Calculations on BaSrCuO₂Se in #139 with WC yield a density of states within about 0.4 eV of the Fermi level of 0.349 states/eV per atom. Calculations on TaPt in #63 with PBEsol yield a bulk modulus of 258 GPa. With SevenNet-l3i5 (machine-learned potential), we obtain for ZnZrNi₂ in #123 (cell parameters taken from MgZrNi₂) (remark: without LO-TO splitting) a highest zone-center phonon of 154 cm⁻¹. Calculations on Fr₂K₂OCl₂ in #139 with HSE06 yield a calculated band gap of 2.21 eV. With evGW0@PBEsol, we obtain for K₂NaYI₆ in #146 a calculated band gap of 6.01 eV. With HSE06, we obtain for Na2PtSe2 in Cmc21 (+2.4% uniaxial strain along [010]) a volume of 23.0 Å³ per atom. Calculations on LiNbOsPb in F-43m with SevenNet-l3i5+D3(BJ) (machine-learned potential) yield a lowest optical phonon at the zone centre (negative if imaginary) of 111.9 cm⁻¹. Calculations on GaAl2PAs2 in Imm2 with PBEsol yield a volume of 21.9 Å³ per atom. Calculations on B20 CoSi in #198 with HSE12s yield a volume of 10.2 Å³ per atom. With LDA, we obtain for Cs₂HgTe₂ in #139 an electron effective mass of 0.34 electron masses. Calculations on InSbSeTe2 in C2/m with r2SCAN+D3(BJ) (remark: doubtful: the gap is so narrow that the bands may be crossed or inverted) yield a calculated band gap of 0.09 eV. When unstrained Cu2ZnSnS4 (I-4) is measured, the volume is 20.02 Å³/atom (293 K, diffraction). With PET-OMAD-S (machine-learned potential), we obtain for kesterite-type Cu₂ZnSnS₄ (+2.4% (001) biaxial strain) a volume of 19.7 Å³ per atom. Calculations on Cs₂Na₂OIBr in #107 with r2SCAN+D3(BJ)-ATM (remark: doubtful) yield a hole mass (harmonic mean over directions) of 2.127 m_e. With WC, we obtain for HfAuGa in #216 (remark: doubtful: it includes the strain energy of another functional's geometry) a formation energy of -0.53 eV per atom. With HISS, we obtain for W₈Hg in #139 (uniaxial [001] strain of +1.2%) a density of states within about 0.2 eV of the Fermi level of 0.511 states/eV per atom, an energy relative to the unstrained cell of 2.639 meV/atom and a uniaxial stress, positive in tension of 4.545 GPa. With SevenNet-l3i5 (machine-learned potential), we obtain for GdTeCl in #129 a volume of 26.5 Å³ per atom.